PET-OMAD-S (machine-learned potential) predicts that hexagonal Ir2GaBi [No. 187] has an elastic stiffness constant C44 of 81.61 GPa, a VRH Poisson's ratio of 0.368, a longitudinal sound velocity vl (polycrystalline) of 3.728 km/s, a shear sound speed (polycrystalline) of 1.702 km/s and a θD from the mean sound velocity of 215.1 K. DFT (r2SCAN) gives tetragonal potassium aluminium tetrafluoride [No. 119] an average volume per atom of 15.1 A^3/atom. When KAlF4 (P4/mbm) is measured, the volume is 13.06 Å³/atom (diffraction). DFT (PBEsol) gives rhombohedral Ga4AsSb3 [No. 160] a lattice constant a of 4.252 angstrom, a c of 83.06 angstrom, a density ρ of 5.508 g/cm^3 and a mean nearest-neighbour (NN) spacing of 2.571 angstrom. r2SCAN+rVV10 predicts that zinc-blende gallium mononitride (at 1.5 gigapascals) has an average volume per atom of 11.2 A^3/atom. In experiments on GaN (P63mc) at ambient pressure, the volume is 11.52 Å³/atom (diffraction). DFT (PBE) gives Si3Ge5 [P-43m] (+1% biaxial strain in the (001) plane) a total energy per atom referenced to zero strain of 1.924 meV atom⁻¹ and a mean in-plane stress (negative in compression) of 1.348 GPa. DFT-LDA predicts that hexagonal MgZn [No. 187] ((0001) in-plane biaxial strain of -0.75%) has a strain perpendicular to the (0001) plane of 0.528 %. DFT (PBEsol) gives Chevrel phase LuMo6S8 ((0001) in-plane biaxial strain of +1.2%) a calculated electronic band gap of 0.00 eV. When unstrained LuMo6S8 (PbMo6S8 type, R-3) is measured, the band gap is 0 eV (a metal, no gap). DFT (PBE) predicts that monoclinic Si2GeO6 [No. 5] (uniaxial strain ε = +1% along [010]) has an electron effective mass m* of 0.55 m_e. PBE+D3(BJ) gives monoclinic CuAlI3Br [No. 8] (at 0.5 gigapascals) an average volume per atom of 28.6 A^3/atom. PBE+D3(BJ) predicts that rhombohedral Al4C3 [R-3m] (+2% uniaxial strain along [0001]) has an average volume per atom of 11.7 A^3/atom. In experiments on unstrained Al4C3 (R-3m), the volume is 11.42 Å³/atom (diffraction). PET-OMAD-S (machine-learned potential) gives orthorhombic aluminum orthotantalate [No. 65] (sheared by +1.8% between the [100] and [001] axes) (remark: without LO-TO splitting) a maximum zone-center phonon frequency (no LO-TO splitting) of 831 1/cm. r2SCAN+D3(BJ)-ATM predicts that monoclinic hafnium titanate [No. 12] ((010) in-plane biaxial strain of +2%) has an average volume per atom of 13.0 A^3/atom. PET-OMat-S (machine-learned potential) predicts that orthorhombic CoCd2 [No. 70] has a bulk modulus B of 70 GPa. optB88-vdW gives cubic perovskite strontium chromite a net spin moment of 0.00 μB per atom. DFT (PBE) predicts that tetragonal WNiAl3 [No. 107] (at 7.5 gigapascals) has a volume change of -4.542 %. PBE0@PBE predicts that trigonal Ga5Al3Se8 [No. 156] has a calculated electronic band gap of 2.24 eV. revPBE predicts that Ti4NiP [P4/mcc] (+1.5% biaxial strain in the (100) plane, other dimensions held) has a calculated electronic band gap of 0.00 eV. DFT-LDA predicts that tetragonal BeTeO4 [No. 82] has an average volume per atom of 14.1 A^3/atom. DFT (PBEsol) predicts that MnP-type nickel monosilicide ((001)-plane biaxial strain: +1.5%, cell clamped out of plane) has a near-Fermi-level density of states (DOS, window half-width ≈ 0.2 eV) of 0.266 states/eV per atom, a total energy per atom referenced to zero strain of 6.948 meV atom⁻¹ and a mean in-plane stress (negative in compression) of 6.193 GPa. SevenNet-l3i5 (machine-learned potential) gives orthorhombic Mo3Ni2Al4 [No. 21] (remark: without LO-TO splitting) a maximum zone-center phonon frequency (no LO-TO splitting) of 324 1/cm. r2SCAN+rVV10 gives trigonal In2Al4N3Sb3 [No. 156] an E_f of -0.33 eV atom⁻¹. DFT-LDA predicts that CdMnSe2 [Cm] (+0.75% uniaxial strain along [001]) has a net spin moment of 0.00 μB per atom. PET-OMAD-S (machine-learned potential) predicts that rhombohedral In2NP [No. 160] ((0001) in-plane biaxial strain of +2%) has an average volume per atom of 20.7 A^3/atom. DFT (r2SCAN) gives tetragonal Sr2ZrSnO6 [No. 127] a total energy with respect to the I4/m-ordered phase of 9.371 meV atom⁻¹. DFT (PBEsol) gives rock-salt vanadium(III) nitride a near-Fermi-level density of states (DOS, window half-width ≈ 0.2 eV) of 0.824 states/eV per atom, an average vF of 4.503 10⁵ m/s, a polycrystalline shear modulus in the Voigt-Reuss-Hill approximation of 172.8 GPa, a Young's modulus E in the Hill approximation of 444.1 GPa, an elastic stiffness constant C12 of 170.5 GPa and an elastic stiffness constant C44 of 130.2 GPa. Measurements on it find a shear modulus of 159 GPa (isotropic average) and a Young's modulus of 380 GPa (cubic, 298 K). Measurements on VN (cubic, Fm-3m) find a C12 of 142 GPa (epitaxial single-crystal film on MgO(001), 2.6 um thick, SAW velocity directional variation) and a C44 of 132 GPa (epitaxial single-crystal film on MgO(001), 2.6 um thick, SAW velocity directional variation). WC gives Mn2FePt9 [P4/mmm] (remark: doubtful: it includes the strain energy of another functional's geometry) an E_f of -0.30 eV atom⁻¹. DFT (r2SCAN) gives TiTaSi2 [Pm] (at 2.5 GPa) an average volume per atom of 14.9 A^3/atom. DFT-LDA predicts that Ti3MoSi4 [Pmmm] has a near-Fermi-level density of states (DOS, window half-width ≈ 0.2 eV) of 0.595 states/eV per atom. vdW-DF predicts that a sheet of Hf2TiS6 (biaxial in-plane strain ε = -0.5%) has an electron affinity of 5.66 eV. DFT (PBE) predicts that tetragonal LiLaSb2 [No. 129] ((001) in-plane biaxial strain of -2.25%) (remark: doubtful) has a near-Fermi-level density of states (DOS, window half-width ≈ 0.2 eV) of 0.146 states/eV per atom. PET-OMat-S (machine-learned potential) predicts that fluorite-type cobalt disilicide [No. 225] (at 12 gigapascals) has a lowest optical phonon frequency at Γ (imaginary shown as negative) of 347.0 1/cm. DFT (PBEsol) gives rhombohedral InGaNSb [No. 160] ((0001)-plane biaxial strain: +2.4%, cell clamped out of plane) (remark: doubtful) an average vF of 3.961 10⁵ m/s and a total energy per atom referenced to zero strain of 11.30 meV atom⁻¹.